DFT results

| Formula | Space group | Case | Theory | Remark | Result | expt. |
|---|---|---|---|---|---|---|
| the reaction Ru(C2H4)F4* → RuF4* + C2H4* on Ru(0001) | - | - | rev-vdW-DF2 | this method missed its lab check | intrinsic activation energy of the surface step, from the adsorbed reactant 0.64 eV | - |
| Al(CH2CHCH2)I(ads) on NiAl(110) with Al/Ni termination | - | - | rev-vdW-DF2 | - | q_ads (Bader) 0.29 e; work function change upon adsorption at one adsorbate per 0.94 nm² -0.38 eV; highest harmonic vibrational frequency of the adsorbate 3107 cm^-1 | - |
| Sr-doped m-ZrO2 (P21/c), 3.12 cat% Sr, with 1.56% compensating O vacancies | - | polar-phase (001) in-plane lattice, ε∥ = -1%, this phase in its lowest-energy epitaxial orientation, single quasirandom Zr31SrO63 supercell | r²SCAN+rVV10 | - | average Bader charge per Sr atom 1.59 e; average Bader charge per Zr atom 2.67 e; average Bader charge per O atom -1.34 e | - |
| ZrO2(-111) (monoclinic phase, bare surface) | - | etch step *Zr + *OH + HF(g) → *Zr-F + H2O(g) (HF turning OH into H2O; once the site has reacted with 1 HF), cell area 1.33 nm² | ωB97M-V//r²SCAN+rVV10 | not checked against measurements; other bonds change too | E_ads before reaction (negative = bound) -0.79 eV | - |
| substitutional I at the Si site 3.0 Å below the Co/Si-terminated CoSi(100) surface | - | - | rev-vdW-DF2 | this method missed its lab check on pure metals; the clean slab may be magnetic | substitutional formation energy E_f (μ_I from gaseous HI minus 1/2 H2, μ_Si from bulk solid Si) 4.79 eV | - |
| rutile-type TiO2 with 1 substitutional Ca on the Ti sublattice and 2 interstitial H per 16-formula-unit cell | - | stress-free P1 cell, most stable atomic arrangement found, axes from the ideal rutile unit cell (a ≤ b) | r²SCAN+rVV10 | this method missed its lab check; the rutile cell can't hold a distortion that may lower it; undoped rutile TiO2 comes out much too soft | ω_soft (E ∥ a) 83 cm^-1; frequency of the b-polarised soft phonon 161 cm^-1; soft-mode frequency along the c axis 86 cm^-1; Δε_soft/ε_ion along a 0.13; fraction of the b-axis ionic permittivity due to the soft mode 0.10; soft-mode fraction of the ionic dielectric constant along c 0.11 | - |
| SnO2 (P42/mnm) heavily doped with Ti to 1.7×10²¹ cm⁻³ (6.25% substitution of Sn) | - | neutral dopants in a periodic supercell, undoped r2SCAN lattice parameters, without SOC | TASK on r²SCAN geometries | not checked against measurements | number of free carriers each dopant contributes to the host bands 0.00 | - |
| O vacancy near the amorphous Al2O3/amorphous InGa3Zn2O8 interface | - | 3.0 Å from interface 1 in a-Al2O3, coordinated by 3 Al | HSE06 | one site in one model; a metastable level; this method missed its lab check; includes rebonding | vertical CTL (0 → +1) referenced to the VBM of a-InGa3Zn2O8 0.87 eV; energy gained by relaxing the defect in charge state +1 from the geometry of charge state 0 1.83 eV; mass-weighted atomic displacement on charge capture or emission, ΔQ (+1/0) 5.1 amu^½ Å | - |
| Os2Al3 | I4/mmm | - | RPBE | - | length of lattice vector a 3.1445 Å; lattice parameter c 14.334 Å | a = 3.106, c = 14.184 Å |
| aqueous cleavage of the Si-O bond of SiF3-OSO2OH (a cluster model of SiO2 in sulfuric acid) by HF2⁻ | - | microsolvated by 3 extra waters, 1 mol/L etchant, associative route | LC-ωPBE-D3(BJ)/SMD//B3LYP-D4 | this method missed its lab check | free energy of the pre-reaction complex with respect to the isolated reactants at 25 °C -60.4 kJ/mol; free-energy difference at 25 °C (first intermediate, an adduct, minus separated reactants) -110.0 kJ/mol; ΔG_TS2 relative to the free reactants (Si-O bond forming, T = 25 °C) -88.9 kJ/mol; ΔG(IM2) relative to isolated reactants (adduct, T = 25 °C) -110.9 kJ/mol; Gibbs free energy of the third transition state (Si–O cleavage with 2 H transfers) relative to the separated reactants at 25 °C -93.4 kJ/mol; relative free energy of the product complex (PC) at 25 °C, with the sum of the isolated reactants set to zero -140.0 kJ/mol | - |
| β1-Cu3Al | Fm-3m | - | r²SCAN + Boltzmann transport | this method missed its lab check; the phonons aren't converged; the lattice has imaginary phonons at 295 K in one or more functionals | intrinsic (phonon-limited) resistivity ρ at 295 K 4.28 μΩ·cm; intrinsic (phonon-limited) resistivity ρ at 373 K 5.49 μΩ·cm; intrinsic (phonon-limited) resistivity ρ at 673 K 10.1 μΩ·cm | - |
| inward transport of atomic fluorine at the TaSi2 (10-12) facet terminated by silicon | - | F coverage 1.0 × 10¹⁴ cm⁻², on-surface → subsurface (to 2.15 Å depth), lowest-energy site for each | r²SCAN+rVV10 on rescaled rev-vdW-DF2 geometries | not checked against measurements | overall energy barrier without zero-point correction 3.44 eV | - |
| amorphous indium gallium zinc oxide (In:Ga:Zn = 5:1:6 in atomic ratio) with interstitial hydrogen | - | +1 charge, hydroxyl H on an O linked to In at 2.12, 2.14, 2.63 Å, next O at 1.85 Å from H | r2SCAN | a learned potential made the glass; this method's wavenumbers just missed their lab check | harmonic O–H stretch wavenumber 3225 cm^-1; O–H bond distance 0.992 Å; Bader charge of the hydrogen atom 0.64 e | - |
| gas-phase reaction SiF3(NEt2) → SiHF3 + EtN=CHMe | - | - | transition-state theory on ωB97M-V//PBE0-D3(BJ) | not checked against measurements | log10 k∞ (s⁻¹) at 200 °C -19.7; log10 k∞ (s⁻¹) at 300 °C -14.0; log10 k∞ (s⁻¹) at 400 °C -10.0 | - |
| a-InGaZnO (In:Ga:Zn = 2:1:1) | - | O atom (bonded to 4 In; 2.61 Å from the defect) at interstitial H (charge -1; as H on metal; nearest metals Zn at 1.6 Å, In at 2.0 Å, In at 2.4 Å, Zn at 2.8 Å and Ga at 3.7 Å) | HSE06 on r²SCAN geometries | such values missed their lab check; a learned potential made the glass; usually not the lowest form at this charge; includes a lasting rearrangement of the glass | electric quadrupole coupling constant C_Q of the O-17 nucleus -2.15 MHz | - |
| atomic N adsorbed on Si-terminated tetragonal MoSi2(112) precovered with 9.7 N per nm² | - | A = 1.24 nm² | optB88-vdW//rev-vdW-DF2 | the same calculation in rev-vdW-DF2 missed its lab check on clean surfaces; the surface itself rearranges; the layer rearranges into a lower form than its reference; the layer has a lower arrangement that the search missed; may include a further rebuilding of the surface | energy of formation from NH3(g) and H2(g) 0.16 eV; coverage-induced change in adsorption energy from the clean surface (positive if weaker) 0.38 eV | - |